DFT results

Task: estimate the hybrid DFT (HSE06) result for TiZn2Si (P4/mmm) (+1% biaxial strain in the (001) plane) (remark: without LO-TO splitting).
Answer: highest-frequency Γ mode without LO–TO splitting 317 cm⁻¹

Task: estimate the r2SCAN+rVV10 result for B19 AuTi (Pmma) (+1.5% equibiaxial strain in (001)).
Answer: theoretical energy gap 0.0 eV

Task: estimate the PBEsol+SOC result for AlCuRh2 (P4/mmm).
Answer: mean density of states in a window of roughly ±0.2 eV centred on EF 0.997 states/eV per atom

Task: estimate the B3LYP result for magnesium metaborate (Cccm).
Answer: lowest optical phonon frequency at Γ (imaginary shown as negative) -52.73 cm⁻¹

Task: estimate the r2SCAN+D3(BJ) result for Se4SnZr (P2/m).
Answer: lowest optical phonon frequency at Γ (imaginary shown as negative) 36.15 cm⁻¹

Task: estimate the DFT-PBEsol result for cadmium monoxide (Fm-3m) (uniaxial [001] strain of -1.6%).
Answer: volume per atom 13 A^3/atom
Measurements on unstrained CdO (Fm-3m) find a volume of 12.94 Å³/atom (diffraction).

Task: estimate the GW (G0W0 from r2SCAN) result for Br4InRb2Tl (P2/m) (in the K2TlInBr4 lattice).
Answer: theoretical energy gap 4.4 eV

Task: estimate the DD-RSH-CAM result for cadmium hafnate (R-3).
Answer: theoretical min. direct gap 6.033 eV

Q: What does PET-OMat-S (machine-learned potential) give for ordered Sn0.75Si0.25O2 (Immm) (remark: without LO-TO splitting)?
A: The highest-frequency Γ mode without LO–TO splitting is 768 cm⁻¹.

Q: What does DD-r2SCANH give for CsHNaP (P3m1)?
A: The theoretical min. direct gap is 2.801 eV.

Task: estimate the optB86b-vdW result for Al3Li2NiY3 (P-62m).
Answer: mean density of states in a window of roughly ±0.2 eV centred on EF 0.979 states/eV per atom and maximum atom-resolved spin moment 0.000 μB

Q: What does DFT (r2SCAN) give for ordered Hg0.5Zn0.5S0.875Se0.125 (P3m1)?
A: The ρ is 6.173 g/cm3, the average nearest-neighbor distance is 2.404 Å, the unit-cell edge length a is 3.989 Å, the unit cell dimension c is 26.69 Å and the mean distance d_avg of the 4 nearest atoms from the Hg site is 2.556 Å.

Q: What does DFT-PBEsol give for Ge2Si2VW (C2/m) (remark: without LO-TO splitting)?
A: The highest-frequency Γ mode without LO–TO splitting is 379 cm⁻¹.

Q: What does DFT-PBEsol give for Pt7Ni (Fm-3m) (-1% biaxial strain in the (001) plane) (remark: doubtful)?
A: The total magnetic moment per atom is 0.2 μ_B/atom.

Task: estimate the DFT (r2SCAN) result for As3Be4Cs (P4/mmm) (remark: without LO-TO splitting).
Answer: highest-frequency Γ mode without LO–TO splitting 555 cm⁻¹

Task: estimate the r2SCAN+rVV10 result for AlNZr2 (R-3m) (remark: doubtful: it includes the strain energy of another functional's geometry).
Answer: formation energy per atom -1.2 eV atom⁻¹

Q: What does DD-PBE0 give for AlBiHNa (P6_3mc)?
A: The theoretical energy gap is 1.4 eV.

Q: What does HSE12 give for Ca2Te3Zn (P6_322)?
A: The theoretical energy gap is 0.4 eV.

Task: estimate the hybrid DFT (HSE06) result for In6BP4As3 (R3m).
Answer: volume per atom 25 A^3/atom

Task: estimate the DFT-PBEsol result for IK2O6Y (Fm-3m) (+3% equibiaxial strain in (001)).
Answer: volume per atom 15 A^3/atom

Q: What does DFT-PBEsol give for hexagonal osmium monoboride?
A: The elastic Debye temperature θD is 567.2 K.

Q: What does hybrid DFT (HSE06) give for Mg2P4PbSi (I-4)?
A: The theoretical min. direct gap is 2.041 eV and the harmonic average of the effective mass of holes over crystal directions is 0.346 m₀.

Task: estimate the DFT (r2SCAN) result for Ti5V3 (P4/mmm).
Answer: ρ 5.190 g/cm3, average nearest-neighbor distance 2.673 Å, unit-cell edge length a 3.148 Å and mean distance d_avg of the 8 nearest atoms from the V site 2.678 Å

Task: estimate the DFT-PBEsol result for zinc-blende beryllium monosulfide (+3% equibiaxial strain in (001)) (remark: without LO-TO splitting).
Answer: highest-frequency Γ mode without LO–TO splitting 551 cm⁻¹